Calculated properties

compound; space group; case; experimental value; functional; remark; result
CuAlSiSe4; I-4; -; -; DFT-LDA; -; formation enthalpy -0.5 eV atom⁻¹
ordered GaSe0.875S0.125; Cm; -; -; PBE+D3(BJ); -; calculated smallest valence-to-conduction band gap at the same k-point 0.875 eV
BiSbTe3; -; two-dimensional (2D) nanosheet, in-plane εxx = εyy = +1.5%; -; PBE+D3(BJ); -; CBM effective mass 0.09 m_e
ScVGe4; F222; -; -; WC; -; N(E) within ~0.2 eV of EF 0.427 states/eV per atom
rock-salt NaBr; Fm-3m; +2% uniaxial strain along [001]; -; DFT (PBE); -; "elastic strain energy 0.810 meV/atom; axial stress under uniaxial loading (tensile positive) 0.635 GPa"
Hf2ZrSe6; -; two-dimensional (2D) nanosheet; -; PBE0@PBE; -; calculated smallest valence-to-conduction band gap at the same k-point 2.947 eV
Ga2Al2P3As; Amm2; +1.2% [010] uniaxial strain; -; GFN1-xTB (tight binding); -; volume 22 A^3/atom
Al7Te10; R32; -0.5% biaxial strain in the (10-10) plane; -; HSE06@PBE; -; calculated smallest valence-to-conduction band gap at the same k-point 2.209 eV
Hf3CN2; P-3m1; -0.8% biaxial strain in the (0001) plane; -; DFT (PBE); -; calculated band gap Eg 0.0 eV
LaPd2Si2; I4/mmm; (001) plane strained biaxially by -0.75%; -; DFT (PBE); -; ε⊥ (normal to the (001) plane) 0.750 %
hcp lanthanum; P63/mmc; (0001) plane strained biaxially by +1.6%; -; BLYP; -; "N(E) within ~0.2 eV of EF 2.189 states/eV per atom; Fermi velocity averaged over the Fermi surface 3.075 10⁵ m/s; elastic strain energy 3.031 meV/atom; mean in-plane stress (negative in compression) 0.724 GPa"
Ti2TaNi2Al11; P4mm; (100) plane strained biaxially by +3%; -; PET-OMat-S (machine-learned potential); -; volume 16 A^3/atom
α-MnTe; P63/mmc; -2% biaxial strain in the (0001) plane; -; DFT (PBEsol); doubtful; N(E) within ~0.2 eV of EF 0.198 states/eV per atom
Os3NiSb3As5; Pm; ε_biax = -3% in the (001) plane, all other strains zero; -; DFT (PBE); -; "N(E) within ~0.4 eV of EF 0.255 states/eV per atom; elastic strain energy 35.48 meV/atom; mean in-plane stress (negative in compression) -10.76 GPa"
ZnAl; Fd-3m; -; -; PET-OMat-S (machine-learned potential); -; volume 17 A^3/atom
Na4TiSiF12; R-3m; -; -; DFT (PBEsol); -; "volumetric mass density 2.914 g/cm3; mean NN distance 1.979 Å; cell length a 5.421 Å; lattice constant c 26.59 Å; average Ti-site bond length (6 nearest neighbors) 1.864 Å"
ScPb2NbO6; Pmm2; ε_biax = -4.5% in the (010) plane, all other strains zero; -; DFT (PBE); doubtful; CBM effective mass 1.00 m_e
cubic NaTaO3; Pm-3m; -; NaTaO3 (perovskite, Pnma): band gap 4.0 eV (approximate); GW (G0W0 from PBEsol); -; calculated band gap Eg 3.7 eV
PdCoSi2; P4/mmm; -; -; MACE-MPA-0 (machine-learned potential); doubtful: it relaxed to a cell whose proportions differ from the given one's by over 8%; bulk modulus B 246 GPa
ellisite (Tl3AsS3); R3m; -; volume 26.41 Å³/atom (diffraction); PET-OMAD-S (machine-learned potential); -; volume 26 A^3/atom
osbornite (titanium nitride); -; ε_biax = +2% in the (001) plane, all other strains zero; -; MEAM (force field); without LO-TO splitting; ω_max(Γ) 501 cm-1
ordered Sn0.25Si0.25Ge0.5; P3m1; (0001) plane strained biaxially by +3%; -; DFT (r2SCAN); -; lowest optical phonon frequency at Γ (imaginary shown as negative) 55.14 cm-1
CuCoAl2; P4/mmm; at the lattice parameters of TiCoAl2; -; WC; doubtful; maximum local spin moment 0.000 μ_B
Li2TaNbO6; C2; (001) plane strained biaxially by -1.5%; -; HSE06@PBE; -; calculated smallest valence-to-conduction band gap at the same k-point 5.643 eV
WSi; P-6m2; -; -; PET-OMat-S (machine-learned potential); -; volume 15 A^3/atom
LiNbS3; R-3c; pressurized to 16 GPa; -; DFT (PBEsol); -; N(E) within ~0.2 eV of EF 0.108 states/eV per atom
L1₂-ordered AgPt3; -; -; volume 14.83 Å³/atom (diffraction); DFT (r2SCAN); -; volume 16 A^3/atom
ordered Ba0.5Ca0.5F2; R-3m; (11-20) plane strained biaxially by +0.75%; -; DFT (PBEsol); doubtful; hole effective mass (harmonic mean over directions) 3.524 m_e
ordered AlSe0.5S0.5; P-6m2; -; -; HSE06@PBE; -; calculated smallest valence-to-conduction band gap at the same k-point 3.121 eV
Fe2Re; P63/mmc; -; -; DFT (PBEsol); -; "N(E) within ~0.4 eV of EF 1.095 states/eV per atom; spin polarisation of the electronic states near the Fermi level 13.15 %; maximum local spin moment 1.348 μ_B"
InGaN2; P-4m2; +2% uniaxial strain along [100], other dimensions held; -; DFT (PBE); -; "mean NN distance 2.052 Å; shortest N–neighbor distance in the first coordination shell 2.006 Å; longest N bond length in the first coordination shell 2.181 Å"
Pb6S5Se; P2/m; -; -; SevenNet-0 (machine-learned potential); -; "G_Hill 22.21 GPa; Hill Young's modulus EH 57.77 GPa; Poisson's ratio νH in the Hill approximation 0.301; polycrystalline longitudinal sound velocity 3.238 km/s; transverse sound velocity vt of the polycrystalline aggregate 1.729 km/s; elastic Debye temperature θD 190.2 K"